Simulation summary

When VMn2P (space group Fm-3m) is calculated with r2SCAN, the formation energy is -0.3 eV per atom.

When CsKCo2O5 (space group R-3m) is calculated with r2SCAN+U, the formation energy is -1.2 eV per atom.

Experimentally, BiOF (P4/nmm) has a band gap of 3.6 eV (direct). We ran HSE06 on bismuth oxyfluoride (space group Pbcm) and found that its computed band gap is 4.4 eV.

When NbI2Br2 (space group C2/m) is calculated with r2SCAN+rVV10, the formation energy is -0.8 eV per atom.

We ran r2SCAN on lithium tetrafluoroaluminate (space group Pnc2) and found that its volume is 10 Å³ per atom.

Experiment gives K2PtI6 (P4/mnc) a volume of 37.90 Å³/atom (diffraction). When potassium hexaiodoplatinate (space group Fm-3m) is calculated with PBE, the volume is 41 Å³ per atom.

We ran r2SCAN+U on La2CoTcO6 (space group P21/c) and found that its formation energy is -2.8 eV per atom.

We ran r2SCAN+rVV10 on Zn2NI (space group Pnma) and found that its shear modulus is 25 GPa and its Young's modulus is 68 GPa.

When NaGdO2 (space group I41/amd) is calculated with r2SCAN, the shear modulus is 56 GPa and the Young's modulus is 141 GPa.

We ran r2SCAN on CrTi3O8 (space group Cmmm) (remark: the magnetic order is undecided) and found that its net magnetic moment is 0.0 μB per atom.

When WCr2MnB4 (space group Imm2) (nonmagnetic calculation) is calculated with PBE, the bulk modulus is 309 GPa.

In experiments on LuZn (Pm-3m), the volume is 21.27 Å³/atom (diffraction). When B2 LuZn is calculated with r2SCAN, the volume is 21 Å³ per atom.

When Ca2CoFeO6 (space group P-1) is calculated with HSE06, the computed least direct gap is 1.53 eV and the density is 4.59 g/cm³.

Experimentally, CsF (Fm-3m) has a band gap of 10.0 eV. We ran B3LYP on rock-salt CsF (space group Fm-3m) and found that its computed band gap is 7.3 eV.

We ran r2SCAN+U on lithium cobalt phosphate (space group Pc) (element: Li) and found that its mean binding energy of the Li is 4.62 eV per atom, its mean voltage for removing all the Li is 4.62 V, its swelling with the Li, against the emptied crystal is -5.7 %, its energy above rivals with all the Li removed is 59 meV per atom and its mean voltage of taking out all its Li is 4.62 V.

Measurements on AgBiTe2 (phase not stated) find a density of 8.14 g/cm³ (X-ray density). When silver bismuth telluride (space group P2_12_12_1) is calculated with r2SCAN+rVV10, the density is 7.65 g/cm³, the energy above competing phases is 44 meV/atom and the cohesive energy is 2.83 eV/atom.